DFT results

[optB88-vdW] TaWS₂Se₂ in P3m1: frequency of the lowest Γ-point optical mode (negative values denote imaginary frequencies) = 21.04 1/cm
[HSE06+D3(BJ)] HfMo₃S₅Te₃ in P3m1: ΔE_f = -0.83 eV atom⁻¹
[rVV10] Sn₂BiSbS₅ in R3m: elastic stiffness coefficient c44 = 14.21 GPa, Poisson's ratio (Hill) = 0.322
[r2SCAN] RhNi₃ in I4/mmm, on the lattice of CoNi3: frequency of the lowest Γ-point optical mode (negative values denote imaginary frequencies) = 219.2 1/cm
[PBEsol] V3Ru in Immm, on the lattice of Nb3Ru: calculated electronic band gap = 0.00 eV
[PBEsol] BaBO₃ in P1: low-frequency dielectric constant = 8.7
[MEAM (force field)] Ti3Pt4 in I4/mmm, +0.8% uniaxial strain along [100]: frequency of the lowest Γ-point optical mode (negative values denote imaginary frequencies) = 83.06 1/cm
[PBEsol] InGa2AlSb2As2 in Cm: θ_D from the mean sound velocity = 270.7 K
[HSE06] YSc₂InN₄ in I4/mmm: calculated electronic band gap = 1.63 eV
[PBEsol] YNiP₂ in I4̄m2: electronic DOS in a window of about ±0.2 eV centered on the Fermi energy = 0.315 states/eV per atom, Fermi-surface average of v_F = 6.051 10⁵ m/s, polycrystalline shear modulus in the Voigt-Reuss-Hill approximation = 86.18 GPa, Hill Young's modulus E_H = 212.8 GPa, elastic stiffness coefficient c11 = 226.0 GPa, elastic stiffness coefficient c12 = 91.77 GPa
[PBEsol] zinc-blende CdTe in F-43m: cell volume per atom = 34.4 Å3/atom; vs experiment: volume 34.01 Å³/atom (diffraction)
[PBEsol] Na3HCl2 in P-3m1: frequency of the lowest Γ-point optical mode (negative values denote imaginary frequencies) = 82.01 1/cm, average ε_∞ = 2.759, directionally averaged long-wavelength refractive index = 1.661, n_e − n_o = -0.025
[PBEsol] NaKS in P4/nmm (remark: without LO-TO splitting): highest Γ-point phonon frequency = 253 1/cm
[r2SCAN] Mn2PtGe in P4/mmm, -3.6% uniaxial strain along [100]: frequency of the lowest Γ-point optical mode (negative values denote imaginary frequencies) = 99.17 1/cm
[SOGGA] HfMoGe in Pnma, +1% biaxial strain in the (010) plane: electronic DOS in a window of about ±0.4 eV centered on the Fermi energy = 0.468 states/eV per atom, ΔE vs. the undeformed cell = 2.734 meV per atom, average in-plane normal stress (+ tensile, − compressive) = 2.743 GPa
[r2SCAN] magnesium germanium phosphide in P4̄m2, -1.5% uniaxial strain along [100], other dimensions held (remark: without LO-TO splitting): highest Γ-point phonon frequency = 400 1/cm
[HSE06] aluminum nitride in P4₂/mnm, +1% biaxial strain in the (110) plane: calculated electronic band gap = 5.09 eV; vs experiment: unstrained AlN (2H, P63mc): band gap 6.2 eV (direct)
[DD-r2SCANH] GaAl4N5 in I4/m, +1.5% uniaxial strain along [001], other dimensions held: calculated smallest direct gap = 5.738 eV
[PET-OMat-S (machine-learned potential)] Zr₂MoAu in Fm3̄m, +3% biaxial strain in the (001) plane: frequency of the lowest Γ-point optical mode (negative values denote imaginary frequencies) = 112.0 1/cm
[SOGGA11] GaBP₂ in P3m1: frequency of the lowest Γ-point optical mode (negative values denote imaginary frequencies) = 40.15 1/cm
[HSE06] Cs₂HfBr₅I in I4mm, -2% uniaxial strain along [110]: calculated smallest direct gap = 3.807 eV
[TPSS] BeO2 in Pa-3: calculated smallest direct gap = 4.607 eV
[SevenNet-l3i5 (machine-learned potential)] YAgSi in P6̄m2: elastic stiffness coefficient c44 = 41.35 GPa, Poisson's ratio (Hill) = 0.288, polycrystalline longitudinal sound velocity = 4.668 km/s, isotropic aggregate V_S = 2.547 km/s, θ_D from the mean sound velocity = 308.0 K
[LDA+SOC] NbNi2 in Immm, +2.4% biaxial strain in the (001) plane: electronic DOS in a window of about ±0.2 eV centered on the Fermi energy = 0.745 states/eV per atom, Fermi-surface average of v_F = 3.497 10⁵ m/s
[PET-OMat-S (machine-learned potential)] BeHg₂S₃ in Imm2: ΔE_f = -0.38 eV atom⁻¹
[AM05] Cd₂Hg₄Se₃S₃ in P1: ΔE_f = -0.44 eV atom⁻¹
[r2SCAN] SnSi3 in Cmcm: calculated smallest direct gap = 0.629 eV
[LDA] Ta2MnFeRu4 in I4/mmm: magnetization M = 0.86 μB per atom
[HSE06] monoclinic nickel diphosphide, +3% biaxial strain in the (010) plane (remark: doubtful: the k-points may have missed a band edge, or a crossing of bands): calculated electronic band gap = 1.14 eV; vs experiment: unstrained NiP2 (C2/c): optical gap 0.73 eV (300 K, direct)
[PBE0] MgWS₄ in P2/c, -1.5% biaxial strain in the (100) plane: calculated electronic band gap = 1.21 eV
[PBEsol] AgZn₂AlTe₄ in I4̄2m, at 1.5 GPa: calculated smallest direct gap = 1.184 eV
[SevenNet-0 (machine-learned potential)] CaNbB₄ in P6/mmm: ΔE_f = -0.65 eV atom⁻¹